Computed values

## Ge4Si (space group C2/m)
PET-OMAD-S (machine-learned potential) results
formation enthalpy: 0.01 eV atom⁻¹

## Al2SeS (space group Pmn21), (100) face, 5.6 Å thick
DFT (r2SCAN) results
remark: doubtful: it includes the strain energy of another functional's geometry
surface energy: 0.72 J/m2

## MgSiO3 (space group C2/m), neutral magnesium vacancy (V_Mg), vs. pure elements, 30 atoms/cell
SevenNet-l3i5 (machine-learned potential) results
defect formation enthalpy ΔHf: 7.43 eV

## K6InAs3 (space group P21/m)
PET-OMat-S (machine-learned potential) results
cell volume per atom: 34.7 Å³/atom

## AlGa2B2P5 (space group R3m), (11-20) face, 5.4 Å thick
DFT (PBE) results
mean distance to the closest neighbouring atom: 2.140 Å
slab thickness between the outermost nuclei: 4.467 Å

## GaMg2AgS4 (space group Pmn21), gold-for-silver substitution (Au_Ag), site fraction 1/4
PBE0@PBE results
calculated max. energy gap near EF: 3.756 eV
calculated energy of the lowest unoccupied state relative to the highest occupied state: 3.756 eV

## SnZrS2Se2 (space group P3m1), bismuth-for-tin substitution (Bi_Sn), site fraction 1/4
DFT (LDA) results
remark: doubtful
net spin magnetic moment per cell: 0.004 Bohr magnetons
maximum local spin moment: 0.000 Bohr magnetons

## WSiC2 (space group P63mc), (11-20) face, 7.8 Å thick
DFT (LDA) results
mean density of states in a window of roughly ±0.2 eV centred on EF: 0.301 states/eV per atom

## ScCuSe2 (space group I-42d), cadmium-for-scandium substitution (Cd_Sc), 12.5% Cd doping
DFT (LDA) results
remark: doubtful
net spin magnetic moment per cell: 0.007 Bohr magnetons
maximum local spin moment: 0.001 Bohr magnetons

## AuNiMn2 (space group P4/mmm), (110) face, 8.3 Å thick
DFT (LDA) results
mean density of states in a window of roughly ±0.2 eV centred on EF: 0.601 states/eV per atom
maximum local spin moment: 3.869 Bohr magnetons

## MoW3Se5Te3 (space group P3m1), neutral selenium-on-tellurium antisite defect (Se_Te) (site 2 of 3), vs. pure elements, 36 atoms/cell
r2SCAN+rVV10 results
remark: doubtful: it includes the strain energy of another functional's geometry
defect formation enthalpy ΔHf: -0.92 eV

## Janus SnSSe, sheet, 1L
PBEsol+D3 results
cleavage energy Ecl: 0.36 J/m2

## rutile VO2 (space group P42/mnm), chromium-for-vanadium substitution (Cr_V), 12.5% Cr doping
DFT (PBE) results
unit cell dimension a: 4.574 Å
c-axis lattice parameter: 2.848 Å
average bond length at the dopant site (6 nearest neighbors): 1.949 Å
relative change in volume per atom: -0.161 %

## HfTe5 (space group Cmcm), neutral hafnium vacancy (V_Hf), tellurium-rich, 36 atoms/cell
PBE+D3(BJ) results
defect formation enthalpy ΔHf: 1.58 eV

## Bi2O2Se (space group I4/mmm), (100) surface, 5.8 Å film
PBE0 results
WF: 4.57 eV

## Al4CuRh (space group I422), neutral copper vacancy (V_Cu), 24-atom simulation cell
DFT (PBE) results
mean density of states in a window of roughly ±0.4 eV centred on EF: 0.441 states/eV per atom

## VS2 (space group P42/mnm)
DFT (PBE) results
remark: doubtful: it includes the strain energy of another functional's geometry
formation enthalpy: -0.71 eV atom⁻¹

## Mo4S5SeTe2 (space group Cm), sheet, 2-layer stack
PBE0@PBE results
remark: doubtful
ionization potential: 4.88 eV

## HfSe2 (space group P-3m1), under -0.75% of biaxial strain in the (0001) plane
DFT (r2SCAN) results
calculated max. energy gap near EF: 0.511 eV
calculated energy of the lowest unoccupied state relative to the highest occupied state: 0.511 eV
experiment: unstrained HfSe2 (CdI2-type layered hexagonal, P-3m1): band gap = 1.22 eV (single crystal, 300 K, optical absorption)

## ZnTl2I4 (space group P21)
PET-OMAD-S (machine-learned potential) results
cell volume per atom: 38.0 Å³/atom
experiment: volume = 38.66 Å³/atom (diffraction)

## anti-Ruddlesden–Popper Bi2Ca4O, (100) face, 9.4 Å thick
DFT (PBEsol) results
surface energy: 0.86 J/m2

## VSe2, sheet
DFT (r2SCAN) results
remark: doubtful: the average over energy may be far from the value at the Fermi level itself, and can even change the other way
electron spin polarization in an energy window around EF: 69.13 %

## rocksalt SnSe, (110) face, 14.7 Å thick
DFT (r2SCAN) results
surface energy: 0.34 J/m2

## CsCl-type RhMg
revPBE results
calculated band gap: 0.00 eV